How well do first-principles methods describe γ-Ni31Si12?

### Density
| source | value | notes |
|---|---|---|
| r²SCAN | 7.82 g/cm³ | calculated |
| GGA-PBEsol | 7.85 g/cm³ | calculated |
| measured | 7.58 g/cm³ | γ, Ni31Si12 type |

### Lattice constant c
| source | value | notes |
|---|---|---|
| optB86b-vdW | 12.22 Å | calculated |
| rev-vdW-DF2 | 12.23 Å | calculated |
| optB88-vdW | 12.31 Å | calculated |
| vdW-DF2 | 12.65 Å | calculated |
| r2SCAN+D3 | 12.09 Å | calculated |
| LDA | 12 Å | calculated |
| HSEsol | 12.09 Å | calculated |
| GGA-PBEsol | 12.12 Å | calculated |
| r²SCAN | 12.16 Å | calculated |
| GGA-PBE | 12.3 Å | calculated |
| HSE | 12.21 Å | calculated |
| PBE0 | 12.2 Å | calculated |
| B3LYP | 12.44 Å | calculated |
| BEEF-vdW | 12.35 Å | calculated |
| measured | 12.288 Å | hexagonal, X-ray diffraction |
| measured | 12.277 Å | γ, Ni31Si12 type |

### Volume
| source | value | notes |
|---|---|---|
| optB86b-vdW | 10.85 Å³/atom | calculated |
| PBE0 | 10.6 Å³/atom | calculated |
| GGA-PBE | 11.03 Å³/atom | calculated |
| LDA | 10.3 Å³/atom | calculated |
| r2SCANh | 10.53 Å³/atom | calculated |
| r²SCAN | 10.65 Å³/atom | calculated |
| r2SCAN+D3 | 10.48 Å³/atom | calculated |
| GGA-PBEsol | 10.61 Å³/atom | calculated |
| vdW-DF-cx | 10.72 Å³/atom | calculated |
| HSEsol | 10.34 Å³/atom | calculated |
| HSE | 10.62 Å³/atom | calculated |
| r2SCAN+rVV10 | 10.57 Å³/atom | calculated |
| revTPSS | 10.54 Å³/atom | calculated |
| vdW-DF2 | 11.86 Å³/atom | calculated |
| measured | 11.01 Å³/atom | diffraction |

### Lattice constant a
| source | value | notes |
|---|---|---|
| vdW-DF3-opt2 | 6.638 Å | calculated |
| r²SCAN | 6.596 Å | calculated |
| LDA | 6.528 Å | calculated |
| PBE0 | 6.568 Å | calculated |
| GGA-PBEsol | 6.591 Å | calculated |
| revPBE | 6.71 Å | calculated |
| r2SCAN0 | 6.567 Å | calculated |
| rev-vdW-DF2 | 6.645 Å | calculated |
| GGA-PBE | 6.672 Å | calculated |
| r2SCANh | 6.559 Å | calculated |
| BLYP | 6.77 Å | calculated |
| HSE | 6.573 Å | calculated |
| BEEF-vdW | 6.697 Å | calculated |
| rVV10 | 6.701 Å | calculated |
| measured | 6.667 Å | γ, Ni31Si12 type |
| measured | 6.671 Å | trigonal P321, diffraction |

### Formation energy
| source | value | notes |
|---|---|---|
| vdW-DF2 | -0.265 eV/atom | calculated |
| B3LYP | -0.361 eV/atom | calculated |
| GGA-PBE | -0.488 eV/atom | calculated |
| LDA | -0.572 eV/atom | calculated |
| PBE0 | -0.468 eV/atom | calculated |
| optB88-vdW | -0.42 eV/atom | calculated |
| revTPSS | -0.553 eV/atom | calculated |
| vdW-DF3-opt2 | -0.486 eV/atom | calculated |
| r²SCAN | -0.466 eV/atom | calculated |
| optB86b-vdW | -0.482 eV/atom | calculated |
| GGA-PBEsol | -0.553 eV/atom | calculated |
| r2SCAN+D3 | -0.5 eV/atom | calculated |
| HSE | -0.463 eV/atom | calculated |
| r2SCAN0 | -0.367 eV/atom | calculated |
| measured | -1850 kJ/mol, or -0.4459 eV/atom | formation enthalpy |